First-principles data

Bi3Mg4Rb (P4/mmm) by GGA-PBEsol (remark: without LO-TO splitting) -> highest Γ-point phonon frequency 256 cm^-1
In4AuNi (P4/mmm) by PET-OMat-S (machine-learned potential) (remark: without LO-TO splitting) -> highest Γ-point phonon frequency 169 cm^-1
PtBa4 (Pm-3m) by HISS (remark: without LO-TO splitting) -> highest Γ-point phonon frequency 88 cm^-1
AlAgTe2 (Pna2_1) by GGA-PBEsol (remark: without LO-TO splitting) -> highest Γ-point phonon frequency 321 cm^-1
Mo5NbTa2 (I4/mmm) by HSE (remark: without LO-TO splitting) -> highest Γ-point phonon frequency 275 cm^-1
Hf5W4 (I4/mmm) by PET-OMAD-S (machine-learned potential) (remark: without LO-TO splitting) -> highest Γ-point phonon frequency 168 cm^-1
Zn3MgS4 (P3m1) by GGA-PBEsol (remark: without LO-TO splitting) -> highest Γ-point phonon frequency 390 cm^-1
C7H9NO6S (P-1) by SevenNet-l3i5+D3(BJ) (machine-learned potential) (remark: without LO-TO splitting) -> highest Γ-point phonon frequency 3186 cm^-1
Ba5Bi2OSe (P4/mmm) by MACE-MPA-0 (machine-learned potential) (remark: without LO-TO splitting) -> highest Γ-point phonon frequency 158 cm^-1
AuV (P4/mmm) by optPBE-vdW (remark: not the ground state; doubtful; without LO-TO splitting) -> highest Γ-point phonon frequency 216 cm^-1
AlAgGeSe4 (I-4) by r²SCAN (remark: without LO-TO splitting) -> highest Γ-point phonon frequency 364 cm^-1
AlCu2Pt3 (Cmmm) by EAM (force field) (remark: doubtful: it relaxed to a cell whose proportions differ from the given one's by over 8%; without LO-TO splitting) -> highest Γ-point phonon frequency 292 cm^-1
C10H8Br2Cl2N2Pt (P-1), at 4 GPa by rVV10 (remark: without LO-TO splitting) -> highest Γ-point phonon frequency 3157 cm^-1
MoNb3C2N2 (P3m1) by PET-OMat-S (machine-learned potential) (remark: without LO-TO splitting) -> highest Γ-point phonon frequency 706 cm^-1
Ga2CaSe2Te2 (Cccm) by HISS (remark: without LO-TO splitting) -> highest Γ-point phonon frequency 282 cm^-1
Al3CuAg4 (P2/m) by HSE (remark: without LO-TO splitting) -> highest Γ-point phonon frequency 266 cm^-1
AlCuTi (Imma) by EAM (force field) (remark: without LO-TO splitting) -> highest Γ-point phonon frequency 429 cm^-1
Ca4NiSe5 (R-3m) by MACE-MPA-0 (machine-learned potential) (remark: without LO-TO splitting) -> highest Γ-point phonon frequency 257 cm^-1
Co2Fe2Mn3 (Fmmm) by GGA-PBEsol (remark: without LO-TO splitting) -> highest Γ-point phonon frequency 309 cm^-1
CuGe2P3 (Cc) by PET-MAD-S 1.6 (machine-learned potential) (remark: without LO-TO splitting) -> highest Γ-point phonon frequency 360 cm^-1
In4Cu9 (P-43m), external pressure of 2.5 GPa by GGA-PBEsol (remark: without LO-TO splitting) -> highest Γ-point phonon frequency 243 cm^-1
C18Br6 (Fdd2) by rVV10 (remark: without LO-TO splitting) -> highest Γ-point phonon frequency 2145 cm^-1
Fe2Ni9Sn (P4/mmm) by rVV10 (remark: without LO-TO splitting) -> highest Γ-point phonon frequency 272 cm^-1
Ir5InAl4 (P4/mmm) by GGA-PBEsol (remark: without LO-TO splitting) -> highest Γ-point phonon frequency 438 cm^-1
Co2Pd2Ni (I4mm) by GGA-PBEsol (remark: without LO-TO splitting) -> highest Γ-point phonon frequency 267 cm^-1
PtCa8 (Fm-3m) by SG4 (remark: without LO-TO splitting) -> highest Γ-point phonon frequency 218 cm^-1
ZnCu6Ni (P4/mmm) by SevenNet-0 (machine-learned potential) (remark: without LO-TO splitting) -> highest Γ-point phonon frequency 235 cm^-1
Cu7Ni5 (P3m1) by EAM (force field) (remark: without LO-TO splitting) -> highest Γ-point phonon frequency 274 cm^-1
MgSnF6 (P312) by PET-MAD-S 1.6 (machine-learned potential) (remark: without LO-TO splitting) -> highest Γ-point phonon frequency 600 cm^-1
Pt2Sc3Mg (P4/mmm) by PET-OMat-S (machine-learned potential) (remark: without LO-TO splitting) -> highest Γ-point phonon frequency 287 cm^-1
C10H10Fe (P21/c), at 2 GPa by rVV10 (remark: without LO-TO splitting) -> highest Γ-point phonon frequency 3193 cm^-1 [experiment: C10H10Fe (P21/c) at ambient pressure: highest zone-centre phonon 3105 cm⁻¹ (powder, 295 K, FTIR in KBr pellet)]
MoKCsBr6 (F-43m) by PET-OMat-S (machine-learned potential) (remark: without LO-TO splitting) -> highest Γ-point phonon frequency 223 cm^-1